{"compound": "hexagonal TeSe", "space_group": "#186", "method": "PET-OMAD-S (machine-learned potential)", "atomic volume [Å³/atom]": 41.6}
{"compound": "orthorhombic ordered In0.25Ga0.5Al0.25Sb", "space_group": "#39", "method": "SevenNet-l3i5+D3(BJ) (machine-learned potential)", "polycrystalline longitudinal sound velocity [km s⁻¹]": 3.464, "transverse sound velocity v_t of the polycrystalline aggregate [km s⁻¹]": 1.730, "Debye temperature from elastic constants [K]": 186.1}
{"compound": "orthorhombic Au6Ni5", "space_group": "#71", "method": "PBEsol", "remark": "doubtful: it relaxed to a cell whose proportions differ from the given one's by over 8%", "magnetization M [Bohr magnetons per atom]": 0.12}
{"compound": "triclinic C14H4S12", "space_group": "#2", "method": "rVV10", "theoretical minimum vertical band gap [eV]": 0.976}
{"compound": "hexagonal ordered Co3Al0.5Ga0.5Si2", "space_group": "#191", "method": "PBEsol", "remark": "doubtful", "magnetization M [Bohr magnetons per atom]": 0.07}
{"compound": "monoclinic Fe5Ni6Ge", "space_group": "#12", "method": "PBEsol", "magnetization M [Bohr magnetons per atom]": 1.27}
{"compound": "cubic NaBaHgBi", "space_group": "#216", "system": "+1% (111) biaxial strain", "method": "vdW-DF-C09", "remark": "doubtful", "harmonic average of the effective mass of holes over crystal directions [m0]": 0.209}
{"compound": "rhombohedral NiAg2Cu4", "space_group": "#160", "method": "optPBE-vdW", "magnetization M [Bohr magnetons per atom]": 0.00}
{"compound": "tetragonal MoPt5Cu4", "space_group": "#123", "system": "+2% (001) biaxial strain", "method": "PBEsol", "atomic volume [Å³/atom]": 13.7}
{"compound": "tetragonal ordered ZnS0.8Te0.2", "space_group": "#82", "method": "Stillinger-Weber (force field)", "Hill shear modulus [GPa]": 29.91, "E_Hill [GPa]": 79.51, "C11 [GPa]": 114.7, "C12 [GPa]": 58.96, "C13 [GPa]": 60.68, "C33 [GPa]": 108.2}
{"compound": "rhombohedral Ba4Pd4Li3AuZn4", "space_group": "#160", "method": "HSE06", "density of electronic states g(E) within roughly 0.4 eV on either side of the Fermi level [states/eV per atom]": 0.425}
{"compound": "monoclinic cobalt arsenic sulfide", "space_group": "#10", "method": "WC", "theoretical bandgap [eV]": 0.00, "experimental value": "CoAsS (cobaltite, Pca21): band gap = 0.6 eV (298 K)"}
{"compound": "rhombohedral silver thiogallate", "space_group": "#166", "method": "HSE06", "m_e* [m0]": 0.33}
{"compound": "triclinic Ba6FeCoC8", "space_group": "#2", "method": "HSE06", "magnetization M [Bohr magnetons per atom]": 0.14}
{"compound": "C3H5N9", "space_group": "P-1", "system": "+2% biaxial strain in the (001) plane", "method": "HSE06+D3", "atomic volume [Å³/atom]": 10.1, "experimental value": "unstrained C3H5N9 (P-1): volume = 9.92 Å³/atom (150 K, diffraction)"}
{"compound": "tetragonal Hf5Pt4Au", "space_group": "#123", "system": "lattice fixed to that of Ti5Pt4Au", "method": "PET-OMat-S (machine-learned potential)", "Hill shear modulus [GPa]": 84.98, "E_Hill [GPa]": 233.3, "C11 [GPa]": 381.8, "C12 [GPa]": 214.8, "C13 [GPa]": 288.1, "C33 [GPa]": 466.6}
{"compound": "orthorhombic Zr2CrMnCo2", "space_group": "#63", "system": "+3% equibiaxial strain in (100), other strain components zero", "method": "r²SCAN", "remark": "doubtful: it relaxed to a cell whose proportions differ from the given one's by over 8%", "magnetization M [Bohr magnetons per atom]": 1.16}
{"compound": "cubic PuPd3C", "space_group": "#221", "method": "LDA", "theoretical bandgap [eV]": 0.00}
{"compound": "monoclinic Al4N3P", "space_group": "#8", "method": "PET-OMat-S (machine-learned potential)", "atomic volume [Å³/atom]": 12.8}
{"compound": "rhombohedral Pd6Se", "space_group": "#166", "method": "r²SCAN", "crystal density [g/cm^3]": 11.06, "avg. NN distance r_NN [Å]": 2.631, "lattice parameter along the a axis [Å]": 4.433, "c-axis length [Å]": 18.98, "mean bond length between the Se site and its 8 nearest neighbours [Å]": 2.680}
{"compound": "L12 CoPt3", "system": "+2% (110) biaxial strain", "method": "PBEsol+SOC", "magnetization M [Bohr magnetons per atom]": 0.69, "experimental value": "unstrained Co0.25Pt0.75 (Pm-3m): saturation moment per atom = 0.61 μB"}
{"compound": "rhombohedral Ba3As2O8", "space_group": "#166", "method": "TASK", "m_e* [m0]": 0.52}
{"compound": "orthorhombic Na3ClI2", "space_group": "#44", "method": "PBEsol", "remark": "without LO-TO splitting", "maximum zone-center phonon frequency (no LO-TO splitting) [cm⁻¹]": 197}
{"compound": "orthorhombic Tl4F3Br", "space_group": "#47", "method": "SCAN", "remark": "doubtful: it includes the strain energy of another functional's geometry", "enthalpy of formation [eV atom⁻¹]": -1.47}
{"compound": "As2SSe2", "space_group": "C2/m", "method": "rev-vdW-DF2", "remark": "doubtful", "absorption edge at α = 10 μm⁻¹ [eV]": 1.112}
{"compound": "tetragonal ScMn2Zn4", "space_group": "#139", "method": "r²SCAN", "remark": "not the ground state", "lattice parameter along the a axis [Å]": 6.476, "c-axis length [Å]": 5.189, "mean bond length between the Zn site and its 9 nearest neighbours [Å]": 2.681}
{"compound": "trigonal Co2Al3", "space_group": "#164", "method": "MS2", "theoretical bandgap [eV]": 0.00}
{"compound": "Y4CoNi3Ga8", "space_group": "Cm", "method": "HSEsol", "density of electronic states g(E) within roughly 0.4 eV on either side of the Fermi level [states/eV per atom]": 0.399}
{"compound": "orthorhombic NbRh", "space_group": "#51", "method": "SOGGA", "enthalpy of formation [eV atom⁻¹]": -0.42}
{"compound": "zinc silicate phase II", "system": "at a pressure of 7.5 GPa", "method": "HSE06", "atomic volume [Å³/atom]": 11.0, "experimental value": "Zn2SiO4 (R-3) at ambient pressure: volume = 12.46 Å³/atom (diffraction)"}
{"compound": "BaGa2Al2O7", "space_group": "R32", "method": "vdW-DF-cx", "remark": "doubtful", "harmonic average of the effective mass of holes over crystal directions [m0]": 5.958}
{"compound": "orthorhombic lutetium(III) sulfide", "space_group": "#62", "system": "uniaxial [001] strain of -1%", "method": "r²SCAN", "harmonic average of the effective mass of holes over crystal directions [m0]": 0.545, "E_strain [meV per atom]": 0.619, "uniaxial stress σ (positive in tension) [GPa]": -0.689}